Computed values

SevenNet-l3i5 (machine-learned potential) run on rhombohedral Sc4Ba3O9 [R-3m] finished: V/N = 14.8 A^3/atom
PET-OMat-S (machine-learned potential) run on YScPd2 [Fm-3m] (remark: without LO-TO splitting) finished: highest Γ-point phonon frequency = 197 1/cm
r²SCAN+SOC run on MnP-type PdSi [Pnma] finished: V/N = 14.8 A^3/atom [lab value: volume 14.51 Å³/atom (diffraction)]
HSE12s run on rhombohedral Sn2LaNaO6 [R3] (remark: doubtful) finished: V/N = 12.6 A^3/atom
WC run on cubic BiTe (bismuth monotelluride) [Fm-3m], constrained to the InTe lattice finished: average DOS within approximately ±0.2 eV of the Fermi level = 0.711 states/eV per atom, average vF = 13.02 10⁵ m/s
DFT (PBEsol) run on Li2Zn2AsP [Cm], +2.4% uniaxial strain along [100] finished: V/N = 15.7 A^3/atom
PBEsol+SOC run on L11 PdPt finished: average DOS within approximately ±0.2 eV of the Fermi level = 1.671 states/eV per atom, average vF = 3.389 10⁵ m/s
r²SCANh run on β-cristobalite silica [I-42d] finished: calculated band-gap energy = 7.43 eV [lab value: SiO2 (quartz, P3121): band gap 9.0 eV (approximate)]
AM05 run on rhombohedral Mg3Cd2S2Te3 [R3m], ε_biax = +2% in the (0001) plane finished: elastic strain energy = 5.064 meV atom⁻¹, half-trace of the in-plane stress tensor (compression negative) = 1.399 GPa
HLE16 run on monoclinic PbHfGe2O8 [P2/m], constrained to the HfSnGe2O8 lattice finished: calculated band-gap energy = 1.04 eV
PBEsol+SOC run on FeRh3Al2 [P4/mmm], +3% uniaxial strain along [100] finished: net magnetic moment μ = 0.69 μB/atom
HSE12s run on Co4Ga3Ge [P4/mmm], +1% uniaxial strain along [110] finished: calculated band-gap energy = 0.00 eV
PET-OMAD-S (machine-learned potential) run on monoclinic TiTa3CN3 [Pm] finished: K0 = 284 GPa
r2SCAN meta-GGA run on trigonal Cs2ZrCl6 (cesium zirconium chloride) [P-3m1], +1.5% [1-100] uniaxial strain, lateral dimensions fixed (remark: without LO-TO splitting) finished: highest Γ-point phonon frequency = 318 1/cm
HISS run on tetragonal Mg5Se2Te3 [I-4m2] finished: calculated lowest direct bandgap = 3.458 eV, Voigt–Reuss–Hill shear modulus = 15.21 GPa, aggregate Young's modulus Y (VRH) = 40.81 GPa, elastic modulus C11 = 68.51 GPa, elastic modulus C12 = 25.06 GPa, elastic modulus C13 = 37.06 GPa
DFT (PBEsol) run on monoclinic InLu3C2F4 [Cm] finished: formation enthalpy = -2.07 eV atom⁻¹
DFT (PBEsol) run on tetragonal SnHgNa2S4 [I-4] finished: K0 = 29 GPa
optB88-vdW run on rhombohedral ZnTe (zinc telluride) [R3m] finished: calculated band-gap energy = 1.15 eV [lab value: ZnTe (F-43m): band gap 2.39 eV (2 K)]
PET-OMat-S (machine-learned potential) run on YPt3Ga4 [P4/mmm] finished: lowest optical phonon frequency at Γ (imaginary shown as negative) = 52.89 1/cm
HSE06 hybrid DFT run on tetragonal Au2Mn [I4/mmm] finished: average DOS within approximately ±0.2 eV of the Fermi level = 0.301 states/eV per atom, spin polarisation of the electronic states near the Fermi level = -21.82 %, largest single-site spin moment (m_max) = 4.440 μ_B [lab value: ordered moment 3.04 μB (tetragonal, for Mn, 290 K)]
AK13 run on monoclinic Sc2Ag2S3Se [C2] finished: CBM effective mass = 1.43 mₑ
r2SCAN meta-GGA run on monoclinic GaAg2BTe2Se2 [C2] (remark: doubtful) finished: direction-averaged hole mass mh (harmonic mean) = 0.327 mₑ
HSE06 hybrid DFT run on tetragonal AlPd2Pt [P4/mmm], constrained to the PtPd2In lattice (remark: without LO-TO splitting) finished: highest Γ-point phonon frequency = 178 1/cm
HSE06 hybrid DFT run on Ge3SSe2 [C2/c] finished: calculated band-gap energy = 0.16 eV